1. cubic diamond (carbon), biaxially strained by +3% in the (110) plane, cell otherwise fixed: PBEsol computed bandgap energy 3.7 eV [experiment: unstrained C (diamond, Fd-3m): band gap = 5.4 eV (0 K)]
2. Ba2CaTi3O9 (space group Cmmm), +3.6% shear strain between [001] and [100]: PBEsol average distance from each atom to its closest neighbor 2.111 Å, smallest first-neighbour distance of titanium 1.942 Å, longest center-to-vertex distance in the Ti coordination polyhedron 1.998 Å
3. HgAs2O6 (space group #162): PBE volume per atom 12 Å³/atom [experiment: volume = 11.28 Å³/atom (293 K, diffraction)]
4. TiSiO4 (titanium orthosilicate) (space group #65): rigid-ion Morse (force field) shear modulus (VRH average) 128.8 GPa, polycrystalline Young's modulus (Hill) 332.9 GPa, ν_H 0.293, longitudinal sound speed in the polycrystalline material 10.31 km s⁻¹, S-wave velocity of the polycrystalline material 5.581 km s⁻¹, Θ_D (elastic) 879.6 K
5. WMoS3Se (space group P3m1): PBEsol0 computed bandgap energy 1.8 eV
6. cubic BaTiO3 (space group Pm-3m), +2% uniaxial strain along [001], other dimensions held: PBEsol hole conductivity effective mass (directional harmonic mean) 1.121 m₀, E(ε) − E(0) 4.674 meV atom⁻¹, applied uniaxial stress (σ > 0 for tension) 5.847 GPa
7. Ga2AlN3 (space group I-4m2): PBE formation enthalpy -0.8 eV atom⁻¹
8. α-cristobalite silica (space group #92), under 1.5 GPa pressure: PBE+D3(BJ)-ATM CBM effective mass 0.50 m₀ [experiment: SiO2 (amorphous): electron mass = 0.5 m_e (film, tunnelling effective mass, thermally grown thin oxide, Fowler-Nordheim tunnelling)]
9. cinnabar (HgS) (space group P3221): GW (G₀W₀@PBE) computed smallest valence-to-conduction band gap at the same k-point 2.085 eV [experiment: band gap = 2.1 eV (red HgS)]
10. NbMoS4 (space group P2/m), at 1 GPa: PBE+D3(BJ) unit-cell parameter a 5.665 Å, b 3.236 Å, lattice constant c 5.601 Å, density 5.128 g/cm3, average distance from each atom to its closest neighbor 2.427 Å, Mo-site bond length averaged over the 6 nearest neighbours 2.421 Å
11. Nb3TaN4 (space group #25), under biaxial strain of +4.5% in the (001) plane: PET-OMat-S (machine-learned potential) E(ε) − E(0) 91.06 meV atom⁻¹, average in-plane stress (tensile positive) 26.99 GPa
12. Ag4OS (space group #215): PBEsol+D3(BJ) volume per atom 20 Å³/atom
13. SnSi3C4 (space group #215): PET-MAD-S 1.6 (machine-learned potential) (remark: without LO-TO splitting) highest optical phonon frequency at Γ 829 cm-1
14. ZnCd2MgSe4 (space group #47), under 3 GPa pressure: r2SCAN volume per atom 21 Å³/atom
15. Nb4TaN5 (space group #187): PET-OMAD-S (machine-learned potential) formation enthalpy -1.4 eV atom⁻¹
16. MoReTe4, sheet: r2SCAN D(E) averaged from about 0.2 eV below to about 0.2 eV above E_F 0.338 states/eV per atom
17. Ge2HfSiO6 (space group #123): PBE CBM effective mass 0.23 m₀
18. AlGaO3 (space group #146): r2SCAN CBM effective mass 0.35 m₀
19. Ni6Fe3PrAs5 (space group #40): PBE formation enthalpy -0.4 eV atom⁻¹
20. ZnMg3O4 (space group #65): PBEsol shear modulus (VRH average) 107.0 GPa, polycrystalline Young's modulus (Hill) 264.5 GPa, total energy with respect to the C2/m structure 0.79 meV atom⁻¹
21. V2S3Te (space group #156), in the Mo2S3Te lattice: r2SCAN+rVV10 D(E) averaged from about 0.2 eV below to about 0.2 eV above E_F 0.322 states/eV per atom, spin polarization P close to the Fermi level -73.96 %, maximum site-projected spin moment 0.997 μB
22. Sn3GeSi2N8 (space group #6), under 4 GPa pressure: PBEsol (remark: doubtful) hole conductivity effective mass (directional harmonic mean) 1.519 m₀
23. GeO (germanium monoxide) (space group #129): r2SCAN+rVV10 CBM effective mass 0.31 m₀
24. MoWO6 (space group #99), under 6 GPa pressure: r2SCAN computed bandgap energy 0.4 eV